We ran PBE on tetragonal In₂Hg₅Te₈ (No. 119) and found that its atomic volume is 37 Å³/atom.

When monoclinic LuNa₃Cl₆ (No. 14) is calculated with r2SCAN+rVV10, the atomic volume is 24 Å³/atom.

We ran r2SCAN on trigonal YLi₃Sb₂ (No. 164) and found that its atomic volume is 21 Å³/atom.

We ran PBE on cubic AgPt₇ (No. 225) and found that its atomic volume is 16 Å³/atom.

We ran r2SCAN on trigonal MnBi₂O₆ (No. 149) and found that its atomic volume is 13 Å³/atom.

We ran r2SCAN on tetragonal Ga₅CoLu (No. 123) and found that its atomic volume is 16 Å³/atom.

We ran r2SCAN on hexagonal Rb₂B₄N₄S (No. 194) and found that its atomic volume is 19 Å³/atom.

We ran r2SCAN on NdNiAl (Pnma) and found that its atomic volume is 19 Å³/atom.

When Lu2Os (I4/mcm) is calculated with PBE, the atomic volume is 23 Å³/atom.

When tetragonal ReAgO₄ (No. 88) is calculated with r2SCAN, the atomic volume is 14 Å³/atom. When it is measured, the volume is 14.18 Å³/atom (297 K, diffraction).

When orthorhombic YNaSi (No. 63) is calculated with r2SCAN+rVV10, the atomic volume is 26 Å³/atom.

When orthorhombic SnCdLi₂Se₄ (No. 31) is calculated with r2SCAN+rVV10, the atomic volume is 26 Å³/atom. In the lab, SnCdLi2Se4 (Pna21) shows a volume of 25.80 Å³/atom (293 K, diffraction).

When hexagonal In₂TlMg₆ (No. 189) is calculated with r2SCAN, the atomic volume is 23 Å³/atom.

When tetragonal ZnLiRbO₂ (No. 119) is calculated with r2SCAN, the atomic volume is 14 Å³/atom.

We ran r2SCAN+rVV10 on Sr2CuO2I (Pmmn) and found that its atomic volume is 25 Å³/atom.

When trigonal PtLu₂H₂ (No. 164) is calculated with r2SCAN, the atomic volume is 15 Å³/atom.

We ran r2SCAN on orthorhombic ZnRhGe (No. 62) and found that its atomic volume is 15 Å³/atom.

When hexagonal Na₂S (No. 194) is calculated with r2SCAN, the atomic volume is 20 Å³/atom. Experimentally, Na2S (Fm-3m) has a volume of 23.39 Å³/atom (diffraction).

We ran r2SCAN on U2RhC2 (I4/mmm) and found that its atomic volume is 15 Å³/atom.

When triclinic AlNa₂K₃O₄ (No. 1) is calculated with r2SCAN, the atomic volume is 16 Å³/atom.

When Na3PO4 (P21) is calculated with r2SCAN, the atomic volume is 13 Å³/atom.

When hexagonal CoDySi₃ (No. 187) is calculated with r2SCAN, the atomic volume is 16 Å³/atom.

When rhombohedral Th₃AcN₅ (No. 160) is calculated with r2SCAN, the atomic volume is 18 Å³/atom.

When cubic Au₂ScY (No. 225) is calculated with r2SCAN+rVV10, the atomic volume is 21 Å³/atom.